Formula; Space group; System; Functional; Calculated electronic band gap [eV]; measured
RbB2F7; C2; -; PBE0; 10.77; -
CaCl2F12; P4/nbm; -; hybrid DFT (HSE06); 3.73; -
Sr2InSbO6; P21/c; start: r²SCAN; GW (G0W0@r2SCAN); 4.14; optical gap = 4.0 eV (roughly, leaving aside a weak absorption at lower energies, at room temperature, by diffuse reflectance, on a powder)
Ca3SiH2; Cmcm; -; hybrid DFT (HSE06); 0.82; -
KMg4BiAs2; P4/mmm; -; hybrid DFT (HSE06); 1.15; -
In3AsTe3; Amm2; -; hybrid DFT (HSE06); 0.20; -
SO2; Aea2; -; an optimally tuned hybrid; 6.36; -
VReO6; P1; -; hybrid DFT (HSE06); 2.16; -
MgInGaO4; R3m; -; DFT (r2SCAN); 2.76; -
MoTeSe; Pnma; -; HSE06 with spin-orbit coupling; 1.43; -
AlGeSbO6; P312; -; hybrid DFT (HSE06); 3.48; -
CsSnBr3; P4/mbm; -; r2SCAN+rVV10; 0.64; -
Cs4RbAu2Cl3; P2/m; -; DD-r2SCANH with spin-orbit coupling; 3.70; -
SrMg4Zn; Cmcm; -; DFT (r2SCAN); 0.00; -
Mg3AsN; Cmcm; -; r2SCAN+rVV10; 0.00; -
Ra2MgF6; Fm-3m; -; hybrid DFT (HSE06); 8.99; -
LiNbO3-type MgTiO3; R3c; -; hybrid DFT (HSE06); 5.11; MgTiO3 (R-3): band gap = 3.7 eV (298 K)
β-MnS; F-43m; -; hybrid DFT (HSE06); 3.31; -
NaGaBr4; I41/a; -; r2SCAN+rVV10; 3.25; -
Ba2ScSbO6; Fm-3m; -; DD-r2SCANH with spin-orbit coupling; 6.44; band gap = 4.2 eV (powder, diffuse reflectance)
2H ε-GaSe; -; -; hybrid DFT (HSE06); 1.60; band gap = 2.0 eV (300 K)
Rb2PtCl4; P4/mmm; -; hybrid DFT (HSE06); 3.50; -
pyrochlore La2Ti2O7; Fd-3m; -; hybrid DFT (HSE06); 4.43; La2Ti2O7 (P21): optical gap = 4.05 eV (from a Tauc plot, at an unstated temperature, by diffuse reflectance, on a powder)
ScAl3(BO3)4; R32; -; DD-r2SCANH; 7.69; -